Computed values

| crystal | space group | method | result | measured |
|---|---|---|---|---|
| La2ScAlO6 | R-3 | r2SCAN | volume 12 Å3/atom | - |
| Li4Re4O7SeF16 | P1 | r2SCAN+rVV10 | magnetic moment per atom 0.0 Bohr magnetons per atom | - |
| LuBi3O6 | R-3 | r2SCAN | density 8.83 g/cc; energy relative to the most stable decomposition products 67 meV per atom; atomization energy per atom 4.68 eV/atom | - |
| wurtzite beryllium telluride | P63mc | r2SCAN+rVV10 | theoretical direct gap Eg^dir 3.20 eV | BeTe (zinc blende, F-43m): smallest direct gap = 4.1 eV (300 K, optical reflection) |
| Cd2PdF6 | Cmce | r2SCAN+rVV10 | magnetic moment per atom 0.0 Bohr magnetons per atom | - |
| Ir3Zn | Pmmn | r2SCAN | magnetic moment per atom 0.0 Bohr magnetons per atom | - |
| Ba2NiMnO6 | P-3m1 | r2SCAN+U | density 5.96 g/cc; energy relative to the most stable decomposition products 0 meV per atom | - |
| Rh(111) surface | - | PBE | εd − EF -1.98 eV; minimum site-exchange energy with the second layer 0.00 eV; residual of OH from the linear scaling relationship (LSR) -0.01 eV; η_ORR 1.32 V | - |
| Zr2SnH3 | P-3m1 | r2SCAN | ΔEf -0.5 eV/atom | - |
| Nd4N2Se3 | C2/m | r2SCAN | shear modulus G 34 GPa; E-modulus 87 GPa | - |
| Cs2ZnO2 | C2/m | r2SCAN | ΔEf -1.4 eV/atom | - |
| BaIrB | P63/mmc | r2SCAN | density 9.40 g/cc; energy relative to the most stable decomposition products 208 meV per atom; atomization energy per atom 5.44 eV/atom; DOS at EF 0.41 per eV per atom | - |
| barium monosilicide(0 1 0) | Cmcm | r2SCAN+rVV10 | surface energy γ 0.4 J/m² | - |
| Si: the Si(001) surface with 1 Cl and 2 H added, structure 25c8e9 | - | PBEsol | energy change from the start -5.68 eV | - |
| Co2P-type MnFeP | - | r2SCAN | largest atomic magnetic moment 3.33 μB; net magnetization 1.34 T; unsigned degree of spin polarisation at EF 15 %; FM stabilisation energy against the most favourable competing order 15 meV per magnetic atom | ordered moment = 2.6 μB (for Mn) |
| TlSnF7 | P21 | HSE06 | theoretical band gap 4.2 eV | - |